DFT results

At the MACE-MPA-0 (machine-learned potential) level, NaBiTi2O6 in R3, No. 146 shows a V/N of 12.1 A^3/atom.

In experiments on unstrained Cs3Bi2Br9 (P-3m1), the volume is 38.79 Å³/atom (diffraction). At the DFT (PBEsol) level, trigonal Cs3Bi2Br9 (+1.5% [1-100] uniaxial strain) shows a V/N of 38.3 A^3/atom.

According to rev-vdW-DF2, TiSn2S2Se4 in P3m1 has a V/N of 23.7 A^3/atom.

At the r2SCAN meta-GGA level, InGa2Al2As5 in Cm, No. 8 (+2% (001) biaxial strain) shows a V/N of 24.4 A^3/atom.

According to DFT (PBE), W2VCrN4 in Pmm2, No. 25 has a V/N of 9.4 A^3/atom.

According to r2SCAN meta-GGA, LuF3 in P-3m1, No. 164 (-1.2% [0001] uniaxial strain) has a V/N of 13.7 A^3/atom.

As measured, VN (Fm-3m) has a volume of 8.77 Å³/atom (diffraction). At the LAK level, VN in F-43m, No. 216 shows a V/N of 11.1 A^3/atom.

According to CHGNet 0.3.0 (machine-learned potential), MnGa4 in Im-3m has a V/N of 17.8 A^3/atom.

According to DFT (PBEsol), SrAl2TiO6 in R32, No. 155 has a V/N of 10.0 A^3/atom.

According to DFT (PBE), CoNiSi4 in C2/m, No. 12 (+3% [001] uniaxial strain) has a V/N of 13.2 A^3/atom.

According to MACE-MPA-0 (machine-learned potential), Cs2CuInBr6 in I4/mmm has a V/N of 35.4 A^3/atom.

In the lab, AgAlTe2 (I-42d) shows a volume of 29.31 Å³/atom (diffraction). According to SevenNet-l3i5 (machine-learned potential), AgAlTe2 in R-3m, No. 166 has a V/N of 25.3 A^3/atom.

According to SCAN, Pb5SSe4 in R3m, No. 160 has a V/N of 36.5 A^3/atom.

According to r2SCAN+D3(BJ)-ATM, AgCd2CCl in Pmm2, No. 25 (ordered, space group P4mm) has a V/N of 18.3 A^3/atom.

At the DFT (PBEsol) level, AlB2P2As in I-4m2, No. 119 shows a V/N of 15.0 A^3/atom.

According to SevenNet-0 (machine-learned potential), Pt8GeSi7 in Pm (+2.4% biaxial strain in the (001) plane) has a V/N of 15.8 A^3/atom.

At the rev-vdW-DF2 level, SnGeSSe in Pmc21, No. 26 (+1.5% [001] uniaxial strain) shows a V/N of 24.2 A^3/atom.

According to CHGNet 0.3.0 (machine-learned potential), Ga2Al2P3As in Amm2, No. 38 (+1.2% [010] uniaxial strain) has a V/N of 21.5 A^3/atom.

At the MACE-MPA-0+D3(BJ) (machine-learned potential) level, Ga2NP in Pm, No. 6 (+1% (100) biaxial strain) shows a V/N of 15.6 A^3/atom.

According to rigid-ion Morse (force field), Ba2ZrSnO6 in P4/mmm, No. 123 has a V/N of 14.4 A^3/atom.

According to PET-OMAD-S (machine-learned potential), RbYCdN2 in P222, No. 16 has a V/N of 24.0 A^3/atom.

At the DFT (PBE) level, zinc blende SiGe in F-43m, No. 216 (+1.5% (001) biaxial strain) shows a V/N of 22.5 A^3/atom.

According to DFT (PBE), Lu3Ni2Sn2 in Pbcm, No. 57 has a V/N of 21.0 A^3/atom.

At the DFT (PBE) level, GaAl3PAs3 in Cm (-0.8% uniaxial strain along [010]) shows a V/N of 22.8 A^3/atom.